Simulation summary

PBEsol run on tin disulfide (I41/amd), Ca atom occupying a Sn lattice site (CaSn), 1 out of 8 finished: calculated widest gap near the Fermi level = 0.889 eV, calculated gap between filled and empty levels = 0.000 eV [measured: undoped SnS2 (P-3m1): band gap = 2.34 eV (indirect absorption edge at 5-300 K)]
r2SCAN run on La2IrRh3Ga4 (C222), Y substituting for La, 1 in 6 finished: density of states within about 0.4 eV of the Fermi level = 0.474 states/eV per atom
r2SCAN run on W4Te3Se9 (P1) finished: density of states within about 0.4 eV of the Fermi level = 0.387 states/eV per atom
HSE06 run on LiCrS2 (C2/m), neutral Li interstitial (Li_i), supercell size: 32 atoms (remark: doubtful: the k-mesh, or the interpolation on it, may be too coarse) finished: calculated widest gap near the Fermi level = 1.771 eV
PBEsol run on PtCuAl4 (C2/m) finished: density of states within about 0.4 eV of the Fermi level = 0.342 states/eV per atom
HSE06 run on Ti5Se4 (I4/m), (001) surface, 5.1 Å thick layer finished: work function = 3.66 eV
HISS run on cadmium sulfide (P42/mnm) finished: calculated smallest direct gap = 2.744 eV [measured: CdS (P63mc): band gap = 2.4 eV (295 K)]
CAM-B3LYP run on selenium dioxide (Pmc21), Al atom occupying a Se lattice site (AlSe) (site 2 of 2), 1 out of 8 (remark: doubtful) finished: calculated widest gap near the Fermi level = 6.520 eV
PBEsol run on Ti2Zn5Sn (Pbam), Ag substituting for Zn (site 3 of 3), 1 in 20 finished: density of states within about 0.4 eV of the Fermi level = 0.459 states/eV per atom
r2SCAN run on Zr6MnInBi (P-6) finished: volume = 21.9 Å³ per atom
BEEF-vdW run on ordered InP0.75As0.25, thin film exposing the (11-20) face, ≈10-Å-thick layer, film plane {110} in the underlying cubic frame, outermost As exchanged for N finished: electron affinity = 4.53 eV
HSE06 run on Pd5AuAl6 (P2/m), (001) surface, 13.0 Å thick layer finished: work function = 4.86 eV
r2SCAN+D3(BJ)-ATM run on Rh4ZnGe2 (P4/mmm), neutral interstitial N (N_i), 28-atom cell, chemical potentials of the pure elements finished: defect formation energy = 2.46 eV
r2SCAN run on Fe7Co5Ni2 (P4/mmm) finished: density of states within about 0.4 eV of the Fermi level = 0.677 states/eV per atom, spin polarisation near the Fermi level = -59.62 %, largest spin moment on one atom = 3.174 μB
PET-MAD-S 1.6 (machine-learned potential) run on VCr (Cmmm), (010) surface, 10.4 Å thick layer finished: surface energy = 3.18 J/m²
PBEsol run on HfNbCN (P3m1), Mo atom occupying a Hf lattice site (MoHf) (next to 6 N), x_Mo = 25% finished: density of states within about 0.4 eV of the Fermi level = 0.397 states/eV per atom
LDA run on Nb2W3Mo6 (C2/m), (100) surface, 14.2 Å thick layer (remark: doubtful: it includes the strain energy of another functional's geometry) finished: surface energy = 3.44 J/m²
r2SCAN+D3(BJ) run on ordered NiSe1.5S0.5 (C2/m), ultrathin sheet, thickness 1 layer finished: electron affinity = 5.10 eV
HISS run on K2HfNbO6 (Fm-3m) finished: density of states within about 0.4 eV of the Fermi level = 0.385 states/eV per atom
r2SCAN run on Tl2TeCl2Br4 (C2/m) finished: energy of formation = -0.87 eV per atom
r2SCAN+rVV10 run on germanium monoxide, F atom occupying an O lattice site (FO) in a sheet, 1 out of 16 (remark: doubtful) finished: work function = 4.53 eV
r2SCAN+D3(BJ) run on ordered GaTe0.25S0.75 (P3m1) finished: lattice constant a = 3.711 Å, lattice constant c = 15.88 Å
SevenNet-l3i5 (machine-learned potential) run on Sc4InGaN2 (P-6m2), (11-20) surface, 6.4 Å thick layer finished: surface energy = 0.91 J/m²
r2SCAN run on Cs2LiCrBr6 (P-3m1) finished: volume = 31.9 Å³ per atom
rVV10 run on Ca2Pt4Zn3Sn (P-4m2), neutral Zn vacancy (VZn) (8-fold site), 30-atom cell, chemical potentials of the pure elements (remark: doubtful: it includes the strain energy of another functional's geometry) finished: defect formation energy = 0.77 eV
r2SCAN run on MoP2 (Cmc21), Pd substituting for Mo, 1 in 12 finished: density of states within about 0.4 eV of the Fermi level = 0.209 states/eV per atom
r2SCAN+rVV10 run on In3Se4 (R-3m), Co substituting for In (3-fold site), 1 in 12 (remark: doubtful) finished: substitution energy = 1.08 eV
LDA run on potassium hexafluoroarsenate (C2/m), (001) surface, 12.6 Å thick layer finished: calculated smallest direct gap = 5.482 eV
r2SCAN+SOC run on La2PdAl6 (P-3m1), (10-10) surface, 15.7 Å thick layer finished: density of states within about 0.2 eV of the Fermi level = 0.537 states/eV per atom
HSEsol run on Ba2Sr4Bi3O2 (I4/mmm), (101) surface, 9.9 Å thick layer (remark: doubtful: it includes the strain energy of another functional's geometry) finished: surface energy = 0.57 J/m²
TASK run on YRhAl4Ge2 (R-3m), (11-20) surface, 10.2 Å thick layer finished: work function = 3.85 eV
HSE06 run on SrCu2As2 (P4/nmm), (100) surface, 4.2 Å film (remark: doubtful) finished: work function = 3.97 eV